Simulation summary

spinel Mn ferrite in No. 227; r2SCAN+U; density ρ: 4.93 g/cm3; ΔE vs. competing phases: -39 meV/atom; vs measured: density = 5 g/cm³ (spinel, X-ray density)
Zr5ZnSb3 (zirconium zinc antimonide) in No. 193; r2SCAN; shear modulus G: 75 GPa; Young modulus: 187 GPa
Ca-La-Sn compound CaLa5Sn3 in No. 193; r2SCAN; formation energy: -0.73 eV per atom
phase III thallous nitrate; derived from a search for surface states (r2SCAN) (remark: may differ on a face or cut of like energy); semilocal E_g(surface)/E_g(bulk): 98 %
Cd4ZnSe5 (cadmium zinc selenide) in No. 160, (11-20) slab; r2SCAN+rVV10; surface formation energy: 0.45 J m⁻²
Ba4Hf3TiO12 (barium hafnium titanium oxide) in No. 229; r2SCAN+rVV10; formation energy: -3.66 eV per atom
ZnW2O6 (zinc tungsten oxide) in No. 31; r2SCAN+U; net magnetization: 0.00 μB/atom
Zr2B (zirconium boride) in No. 187, (0001) slab; the study of adsorption in HSE06 (starting from r2SCAN's structures); energy of oxygen adsorption with the Heyd–Scuseria–Ernzerhof (HSE06) functional: -3.49 eV
hexagonal palladium silicide; PBEsol; volume per atom: 13.9 Å³ per atom; vs measured: volume = 13.94 Å³/atom (diffraction)
polar orthorhombic hafnia in No. 29; the RPA on two polymorphs (on r2SCAN's orbitals); RPA total-energy difference with respect to the other phase (positive if this one is higher): 18 meV/atom
AsLiMgO4 in No. 62; r2SCAN; hole polaron level depth (ε_pol − E_VBM): 2.07 eV; stabilisation energy of the self-trapped hole relative to the delocalised hole: 0.763 eV
rucklidgeite (Bi2PbTe4); HSE06; calculated VBM–CBM gap: 0.94 eV; vs measured: band gap = 0.23 eV (an indirect gap, at 17 K, by angle-resolved photoemission, on a single crystal)
Sc7TaB16 (scandium tantalum boride) in No. 191; r2SCAN; net magnetization: 0.00 μB/atom
CuGePS in Pca21; r2SCAN+rVV10; density ρ: 4.46 g/cm3; ΔE vs. competing phases: 8 meV/atom; cohesive energy per atom: 3.99 eV per atom
Ca-Pd-In compound CaPdIn4 in No. 63; r2SCAN+rVV10; calculated VBM–CBM gap: 0.00 eV
CaMg2F6 (calcium magnesium fluoride) in No. 162; HSE06; frequency of the most intense IR-active phonon with the HSE06 hybrid functional: 409 cm^-1; IR intensity of the strongest mode (HSE06): 1171 km/mol per formula unit; total IR intensity per unit volume (HSE06): 21.10 km/mol per Å³; strongest IR line intensity normalized to the sum of all IR intensities, calculated with HSE06: 49 %; highest Γ-point phonon frequency without LO–TO splitting (HSE06): 457 cm^-1
ScWN3 (scandium tungsten nitride) in No. 161; an optimally tuned hybrid (PBE-based, with a spin-orbit correction); calculated optimally tuned hybrid-functional separation between the lowest direct gap and the fundamental gap: 0.03 eV
Y2C2Te in C2/c; r2SCAN+rVV10; density ρ: 5.48 g/cm3; ΔE vs. competing phases: 31 meV/atom; cohesive energy per atom: 6.26 eV per atom; density of states at the Fermi level: 0.21 per eV per atom
AgMo2O8Sb in No. 12; HSE06; calculated E_g (direct): 2.50 eV
Y5Zr3N8 (yttrium zirconium nitride) in No. 166, boron interstitial defect; r2SCAN; difference in total cell magnetic moment (with minus without one interstitial B atom): 0.00 Bohr magnetons
GeSiS4 in I-4, interstitial Cu; r2SCAN (remark: may include the filling of a band); interstitial copper binding energy: -1.20 eV
strontium triarsenide in No. 12; the study of doping limits (r2SCAN, against HSE06's band edges); depth of the n-type pinning level below the bottom of the conduction band: -0.38 eV; lowest Fermi level attainable by p-type doping, referenced to the VBM: -0.51 eV
LiSn3Te4 (lithium tin telluride) in No. 139, (001) slab; r2SCAN; r²SCAN adsorption energy E_ads of molecularly adsorbed NH3: -0.61 eV
Nb-W-Mo compound Nb4W2Mo3 in No. 139, slab: large; r2SCAN (remark: +0.76 eV on another face); C adsorption energy (r2SCAN): 0.40 eV
KIn5S8 (potassium indium sulfide) in No. 12; r2SCAN; net magnetization: 0.00 μB/atom
K2SnTe3 in Cmce; derived from HSE06, and from the study of doping limits (r2SCAN, against HSE06's band edges); energy difference between the n-type and p-type doping limits: 1.37 eV
SrGaAlS4 in Fddd; r2SCAN; formation energy: -1.54 eV per atom
(120)-oriented dittmarite-type KMnPO4·H2O surface; r2SCAN+U; surface formation energy: 0.47 J m⁻²
BaZnBi2 in I4/mmm, (118) surface; r2SCAN; surface formation energy: 0.46 J m⁻²
SrGa4O7 (strontium gallium oxide) in No. 15, aluminum interstitial defect; r2SCAN (remark: with one Ga atom pushed out of its site, may include the filling of a band); single-Al insertion potential: -0.06 V
(110)-oriented CsCl-type RhSc surface; r2SCAN; r2SCAN-calculated adsorption energy E_ads for CO: -2.107 eV
GeNa2O6Te in No. 163; HSE06+D3; calculated VBM–CBM gap: 5.19 eV